Simulation summary

With PET-OMat-S (machine-learned potential), we obtain for Zr3CN2 (space group C2/m) a volume per atom of 12.4 Å^3/atom.
Calculations on tetragonal Al₂BiLuO₆ (space group P4/mmm) (at 2.5 GPa) with PBE yield a computed Eg^dir of 3.054 eV.
Calculations on NbW2MoSi8 (space group Cmmm) (+3% biaxial strain in the (100) plane, other dimensions held) with r2SCAN yield a strain energy of 40.78 meV per atom and a mean in-plane stress σ∥ (positive = tensile) of 14.81 GPa.
Calculations on tetragonal AlNaTe₂ (space group I4/mcm) (+3% uniaxial strain along [100]) with SCAN yield a volume per atom of 29.0 Å^3/atom.
Calculations on monoclinic Ga₃BiN₄ (space group Pm) (on the lattice of InGa3N4) with PBE yield a computed bandgap energy of 0.00 eV.
With PBEsol, we obtain for body-centered cubic vanadium (+1.5% biaxial strain in the (110) plane, other dimensions held) a density of states within about 0.2 eV of the Fermi energy of 1.766 states/eV per atom, a Fermi velocity averaged over the Fermi surface of 3.950 10⁵ m/s, a strain energy of 7.063 meV per atom and a mean in-plane stress σ∥ (positive = tensile) of 5.919 GPa.
With r2SCAN, we obtain for orthorhombic nickel monosilicide (space group Pmmn) (-4.5% uniaxial strain along [001]) a volume per atom of 11.2 Å^3/atom. When unstrained NiSi (Pnma) is measured, the volume is 12.10 Å³/atom (diffraction).
With r2SCAN+rVV10, we obtain for SiSn (space group Fm-3m) a density of states within about 0.2 eV of the Fermi energy of 0.510 states/eV per atom and a Fermi velocity averaged over the Fermi surface of 13.07 10⁵ m/s.
With PBE, we obtain for cubic Au₅Ca (space group F4̄3m) (remark: doubtful: the k-mesh, or the interpolation on it, may be too coarse) a Fermi-level density of states of 0.309 states/eV per atom.
With PBE, we obtain for rhombohedral Ca3SiO5 (space group R3m) a unit-cell parameter a of 7.172 Å, a lattice parameter c of 25.42 Å, a ρ_calc of 3.013 g cm⁻³ and a nearest-neighbor distance averaged over all atoms of 1.969 Å. Measurements on Ca3SiO5 (R3m) find a = 7.057, c = 24.974 Å (R, single crystal, stabilised with Sr) and a density of 3.139 g/cm³ (hatrurite, 298 K).
Calculations on monoclinic ordered In₀.₅Al₀.₅N (space group Cm) (+2.4% biaxial strain in the (100) plane) with PBEsol yield a volume per atom of 13.2 Å^3/atom.
With Vashishta (force field), we obtain for monoclinic silica (space group C2) a volume per atom of 16.9 Å^3/atom. Experimentally, SiO2 (P3221) has a volume of 12.55 Å³/atom (diffraction).
With r2SCAN, we obtain for trigonal CrLi₂I₆O₁₈ (space group P3) a max. atomic spin moment ms of 2.110 Bohr magnetons.
With PBEsol, we obtain for tetragonal AlRe₂ (space group I4/mmm) a ρ_calc of 15.69 g cm⁻³, a nearest-neighbor distance averaged over all atoms of 2.626 Å, a unit-cell parameter a of 2.966 Å, a lattice parameter c of 9.610 Å and an average Re-site bond length (14 nearest neighbors) of 2.811 Å. When AlRe2 (I4/mmm) is measured, a = 2.98, c = 9.58 Å (powder).
Calculations on orthorhombic bismuth oxybromide (space group Pnma) (+2.25% biaxial strain in the (001) plane) with r2SCAN+D4 yield a hole conductivity effective mass (directional harmonic mean) of 1.127 m_0.
Calculations on trigonal Zn₃S₂Se (space group P3m1) (at 6 GPa) with rSCAN yield an electron band mass of 0.19 m_0.